Computed values

We ran r2SCAN+U on cubic PtNiBa2O6 [Fm-3m] and found that its interband ε2 (0.5 eV) is 3.0, its interband ε2 (0.75 eV) is 2.9, its interband ε2 (1 eV) is 8.7, its interband ε2 (1.25 eV) is 8.4, its interband ε2 (1.5 eV) is 7.1 and its interband ε2 (2 eV) is 2.1.
We ran r2SCAN+rVV10 on Tl2BaO2 [R-3m] and found that its electron effective mass is 0.28 m_e.
We ran r2SCAN+rVV10 on orthorhombic C11H21AuCl4N2 [Cmc21] and found that its energy above hull is 132 meV/atom, its cohesive energy is 4.15 eV/atom, its density is 2.11 g/cm³ and its formation energy with spin-orbit coupling is -0.243 eV/atom.
In experiments on SnF4 (I4/mmm), the cohesive energy is 3.69 eV per atom (heats of formation) and the formation enthalpy is -1171 kJ/mol. In experiments on SnF4 (tetragonal, I4/mmm), the density is 4.78 g/cm³ (298 K). We ran r2SCAN on tetragonal SnF4 (tin tetrafluoride) [I41/amd] and found that its energy above hull is 7 meV/atom, its cohesive energy is 3.97 eV/atom, its density is 5.48 g/cm³ and its formation energy with spin-orbit coupling is -2.610 eV/atom.
We ran r2SCAN on Sr2RhInN [P4/mmm] and found that its elastic constant (C11) is 98.3 GPa, its elastic constant (C12) is 12.1 GPa, its elastic constant (C13) is 45.8 GPa, its elastic constant (C33) is 247 GPa, its elastic constant (C44) is 36.4 GPa and its elastic constant (C66) is 2.1 GPa.
We ran r2SCAN on monoclinic AlGa2ScS6 [C2/c] and found that its energy above hull is 51 meV/atom, its cohesive energy is 4.32 eV/atom and its density is 3.34 g/cm³.
We ran r2SCAN on orthorhombic Pt6PdNi5 [Immm] and found that its plasma frequency is 5.56 eV, its rms Fermi velocity is 4.01 ×10⁵ m/s, its resistivity times mean free path is 8.18 ×10⁻¹⁶ Ω m², its lowest plasma frequency is 4.97 eV, its highest plasma frequency is 5.92 eV and its resistivity times mean free path along best axis is 7.52 ×10⁻¹⁶ Ω m².
We ran r2SCAN+rVV10 on triclinic C38H20F12N4O4Pd2 [P-1] and found that its electrons per atom (filled shells, C 2p) is 2.5, its band centre from the valence band top (filled shells, C 2p) is -6.13 eV, its electrons per atom (filled shells, O 2p) is 4.5, its band centre from the valence band top (filled shells, O 2p) is -6.23 eV, its electrons per atom (filled shells, F 2p) is 4.9 and its band centre from the valence band top (filled shells, F 2p) is -7.65 eV.
We ran r2SCAN+rVV10 on monoclinic BaK2Rb3Br6 [C2/m] and found that its reflectance (450 nm) is 4 %, its reflectance (550 nm) is 3 %, its reflectance (633 nm) is 2 % and its reflectance (650 nm) is 2 %.
We ran r2SCAN on orthorhombic CuGdSrSe2S [Cmcm] and found that its electron density of states mass is 0.72 m_e, its effective density of conduction states at 300 K is 1.5e+19 per cm³, its distance to the next conduction band of its spin is 0.52 eV, its hole mass is 1.0 m_e, its hole density of states mass is 1.2 m_e and its effective density of valence states at 300 K is 3.4e+19 per cm³.
We ran r2SCAN on tetragonal Rh4Hf [I4/m] and found that its formation energy is -0.5 eV/atom.
We ran r2SCAN on tetragonal Co4Ba3Si16 [I4/mmm] and found that its resistivity times mean free path along worst axis is 21.8 ×10⁻¹⁶ Ω m².